DFT results

Formula  Space group  experimental value  Theory  Result
KH3Se2O6  Pbcn  -  DFT (LDA)  atomic volume 11.7 Å³ per atom
Na2In2SiS6  Cc, monoclinic  band gap = 3.27 eV (monoclinic)  r²SCAN+rVV10  calculated minimum direct energy gap 2.79 eV
Ba2BiFeS5  Pnma, orthorhombic  band gap = 1.28 eV (orthorhombic Pnma, powder, UV-vis-NIR absorption)  HSEsol  calculated minimum direct energy gap 2.21 eV
orthoferrite YbFO  -  a = 5.557, b = 7.57, c = 5.233 Å (diffraction, on the paper's own axes)  r²SCAN+rVV10  lattice parameter a 5.552 Å; cell parameter along the b axis 7.506 Å; cell length c 5.202 Å
α-elemental chromium  -  volume = 11.99 Å³/atom (diffraction)  hybrid DFT (HSE06)  atomic volume 14.3 Å³ per atom
CsInCl3  I4/m, tetragonal  -  BEEF-vdW  formation enthalpy -1.64 eV/atom
CsCl-type TiFe  -  formation enthalpy = -45 kJ/mol (298 K, solution calorimetry in liquid Al)  PET-OMATPES (a learned potential that was trained on r²SCAN), at its own relaxed structure and not DFT's  formation enthalpy -0.24 eV/atom
eta-TiNi3  -  a = 5.11, c = 8.33 Å (DO24)  r²SCAN+rVV10  lattice parameter a 5.037 Å; cell length c 8.211 Å